Simulation summary

We ran vdW-DF2 on the (11-20) surface of TaWN2 in P3m1 (9.1 Å film) and found that its calculated energy gap is 0.00 eV. When the (010) surface of In4P3As in Cm (8.4 Å film) is calculated with PBEsol, the calculated energy gap is 1.40 eV. We ran PBE on the zinc-blende HgTe(110) surface (6.9 Å film) and found that its calculated energy gap is 0.76 eV. As measured, bulk HgTe (F-43m) has a band gap of 0.0 eV (300 K). When Br2Cr2ISb in Pmm2, orthorhombic is calculated with rev-vdW-DF2, the calculated energy gap is 0.00 eV. When AuCu3-type ScIn3 in Pm-3m is calculated with LDA+SOC, the calculated energy gap is 0.00 eV. We ran LDA on the CaCdF4(100) surface in Pmmn, orthorhombic (7.8 Å film) and found that its calculated energy gap is 3.60 eV. When Al2NbO8Ta in Cm, monoclinic is calculated with HSE06@PBE, the calculated energy gap is 5.02 eV. We ran PBE+D3 on hexagonal SZn and found that its calculated energy gap is 2.30 eV. When it is measured, the band gap is 3.91 eV (2H, 2 K, gap at Gamma). We ran PBEsol+D3(BJ) on a 2D sheet of BrCl3Mg2 in C2/m, monoclinic (1 layer) and found that its calculated energy gap is 5.78 eV. When alpha-NaFeO2-type BiKS2 is calculated with PBEsol, the calculated energy gap is 1.34 eV. Experiment gives BiKS2 (R-3m) a band gap of 1.55 eV (powder, diffuse reflectance). When Al3As2Sb in P3m1, trigonal is calculated with SCAN, the calculated energy gap is 0.97 eV. We ran r2SCAN on fluorite F2Mg and found that its calculated energy gap is 7.08 eV. Measurements on F2Mg (P42/mnm) find a band gap of 12.0 eV. When Ge2BiSbSe5 in Cm is calculated with HSE06, the calculated energy gap is 0.36 eV. When the (100) surface of LiMnAs in P4/nmm (5.7 Å film) is calculated with r2SCAN (remark: not the ground state), the calculated energy gap is 0.00 eV. When t-HfO2 is calculated with PBE0@PBE, the calculated energy gap is 7.20 eV. In the lab, HfO2 (phase not stated) shows a band gap of 5.68 eV. When the pyrite-type P2Pt(001) surface in Pa-3, cubic (11.4 Å film) is calculated with HSE06@PBE (remark: doubtful: the step to a band edge, which was taken from another method's bands, may not hold here), the calculated energy gap is 0.39 eV. We ran LDA on CdCl4Zn in C2/m, monoclinic and found that its calculated energy gap is 3.31 eV. When the (11-20) surface of Pb2SSe in P3m1 (4.2 Å film) is calculated with LDA, the calculated energy gap is 1.20 eV. In the lab, bulk PbS0.5Se0.5 (alloy, Fm-3m) shows a band gap of 0.33 eV (300 K). We ran PBE on the Ge2PdPt(010) surface in Pmn21, orthorhombic (5.8 Å film) and found that its calculated energy gap is 0.00 eV. We ran PBE on GeSi in Amm2, orthorhombic and found that its calculated energy gap is 0.47 eV. Measurements on Si0.5Ge0.5 (alloy, amorphous) find an optical gap of 1.43 eV (film, hydrogenated a-Si,Ge:H, about 50 at.% Ge, magnetron sputtered, Tauc plot). When InMg4Sb in R-3m, rhombohedral is calculated with PBEsol, the calculated energy gap is 0.00 eV. We ran HSEsol on the rock-salt ClLi(001) surface in Fm-3m, cubic (12.7 Å film) and found that its calculated energy gap is 7.10 eV. Experiment gives bulk ClLi (rock salt, Fm-3m) a band gap of 9.4 eV (mostly low-temperature values). We ran PBEsol+D3 on AlInN2 in R3m, rhombohedral and found that its calculated energy gap is 0.85 eV. When Al0.5In0.5N (alloy, wurtzite, P63mc) is measured, the optical gap is 2.56 eV (film, sputtered on sapphire, degenerate n-type 10^20-10^21 cm-3, Burstein-Moss shifted). We ran HSE03 on a 2D sheet of 2H-S2Sn in P-3m1, trigonal (1 layer) and found that its calculated energy gap is 2.21 eV. Experiment gives S2Sn (P-3m1) a band gap of 2.27 eV (monolayer). We ran optB88-vdW on a 2D sheet of CrS8Sn2W in Pmm2, orthorhombic (2 layers) and found that its calculated energy gap is 0.00 eV. When C2HfZr in P4/mmm, tetragonal is calculated with PW91, the calculated energy gap is 0.00 eV. When cubic diamond (C) is calculated with HSE06, the calculated energy gap is 5.33 eV. As measured, it has a band gap of 5.45 eV (diamond, 298 K). We ran PBE+SOC on the B20 AuBe(001) surface (9.3 Å film) and found that its calculated energy gap is 0.00 eV. When bulk AuBe (P213) is measured, the band gap is 0 eV (a metal, no gap). We ran optB88-vdW on NbS7SeVW2 in Pm, monoclinic and found that its calculated energy gap is 0.00 eV. We ran PBE+D3(BJ) on BiSbTe3 in R3m, rhombohedral (remark: doubtful: the gap is so narrow that the bands may be crossed or inverted) and found that its calculated energy gap is 0.10 eV. When the PdRb2Te2(100) surface in Immm, orthorhombic (4.0 Å film) is calculated with optB88-vdW, the calculated energy gap is 0.00 eV. When the (111) surface of NiTi2 in Fm-3m (13.3 Å film) is calculated with PBE, the calculated energy gap is 0.00 eV.